| Formula | Symmetry | System | observed | Theory | Calculated electronic band gap [eV] |
|---|---|---|---|---|---|
| K2SiTe3 | C2/m | - | - | HSE06 | 1.49 |
| Rb3Bi2Cl9 | P321 | - | - | HSE06 | 3.95 |
| LiBO2 | Iba2 | non-spin-polarized | LiBO2 (P21/c): optical gap 7.56 eV (vacuum-UV transmission cutoff) | r2SCAN+rVV10 | 6.09 |
| RbBiCdF6 | P-6 | - | - | HSE06 | 5.95 |
| Cs2CaSi4 | Cmcm | - | - | HSE06 | 1.82 |
| Cs6AuSbTe | P-6 | - | - | an optimally tuned hybrid with spin-orbit coupling | 1.19 |
| NiAs-type MnO | P63/mmc | - | MnO (manganosite, Fm-3m): band gap 3.6 eV | HSE06 | 3.03 |
| Rb2NaMoF6 | Fm-3m | - | - | HSE06 | 4.51 |